Computed values

Fe₂MnAs in #63 by DFT (r2SCAN) => atomic volume 14.1 Å³/atom
Hg2AsF6 in Cmmm by DFT (r2SCAN) => atomic volume 21.0 Å³/atom
rock-salt CsI by hybrid DFT (HSE06) => atomic volume 60.2 Å³/atom; vs lab value: CsI (Pm-3m): volume 47.62 Å³/atom (diffraction)
VO₂ in #129 by DFT (r2SCAN) => atomic volume 10.4 Å³/atom; vs lab value: VO2 (P21/c): volume 9.84 Å³/atom (diffraction)
RuMg₂Gd₂ in #139 by DFT (r2SCAN) => atomic volume 24.2 Å³/atom
Fe₃MnSi₂ in #164 by DFT-PBE => atomic volume 10.8 Å³/atom
Ba₅I₂O₁₂ in #166, spin-restricted by DFT-PBE => atomic volume 16.9 Å³/atom
Rb2Pb2O3 in R32 by r2SCAN+rVV10 => atomic volume 23.8 Å³/atom
Rb₆AsI₃ in #167 by r2SCAN+rVV10 => atomic volume 47.2 Å³/atom
TaKF₆ in #225 by DFT-PBE => atomic volume 24.6 Å³/atom
LiSrNb2O6F in I-4m2 by DFT (r2SCAN) => atomic volume 13.5 Å³/atom
AlBi₂I₅ in #12 by r2SCAN+D4 => atomic volume 42.9 Å³/atom
Bi2O3 in Pbcn by DFT-PBEsol => atomic volume 17.2 Å³/atom; vs lab value: Bi2O3 (P-421c): volume 16.91 Å³/atom (diffraction)
TiAsSe in C2/m by r2SCAN+rVV10 => atomic volume 17.7 Å³/atom
IrSeBr in R-3 by r2SCAN+rVV10 => atomic volume 21.8 Å³/atom
KNaB₂F₈ in #155 by hybrid DFT (HSE06) => atomic volume 13.9 Å³/atom